Computed values

At the DFT (LDA) level, ordered TiGa0.5Al0.5 (space group P4/mmm, No. 123) (+1.5% biaxial strain in the (001) plane) shows a cell volume per atom of 15.2 Å^3/atom. At the PET-OMAD-S+D3(BJ) (machine-learned potential) level, Mg2InAl3O8 (space group Cm, No. 8) shows a cell volume per atom of 10.3 Å^3/atom. At the PET-OMat-S (machine-learned potential) level, ordered Ta0.5Nb0.5N (space group Pmc21, No. 26) shows a cell volume per atom of 13.2 Å^3/atom. According to MACE-MPA-0 (machine-learned potential), L12 HfAl3 (space group Pm-3m, No. 221) has a cell volume per atom of 16.9 Å^3/atom. According to MACE-MPA-0 (machine-learned potential), CaCoO3 (space group Pm-3m) (at 4 GPa) has a cell volume per atom of 10.6 Å^3/atom. At the DFT-PBE level, ordered Cs0.25K0.75Cl (space group Pm-3m, No. 221) (+1.6% biaxial strain in the (001) plane) shows a cell volume per atom of 37.1 Å^3/atom. At the DFT-PBEsol level, AuCuSn2 (space group P3m1, No. 156) (-3.6% biaxial strain in the (0001) plane) shows a cell volume per atom of 19.5 Å^3/atom. According to PBE+D3(BJ), Janus SnSSe (space group P3m1, No. 156) (+0.5% biaxial strain in the (0001) plane) has a cell volume per atom of 24.2 Å^3/atom. At the DFT-r2SCAN level, InBN2 (space group P3m1) shows a cell volume per atom of 10.6 Å^3/atom. When Cr3B4 (Immm) is measured, the volume is 8.20 Å³/atom (diffraction). At the optB86b-vdW level, Cr3B4 (space group Immm, No. 71) shows a cell volume per atom of 7.9 Å^3/atom. In experiments on ZrAg (P4/nmm), the volume is 19.85 Å³/atom (diffraction). According to DFT-r2SCAN, B11 ZrAg (space group P4/nmm, No. 129) has a cell volume per atom of 20.0 Å^3/atom. At the DFT-PBEsol level, AgInCuSn (space group Pm, No. 6) (-2.4% biaxial strain in the (001) plane) shows a cell volume per atom of 18.9 Å^3/atom.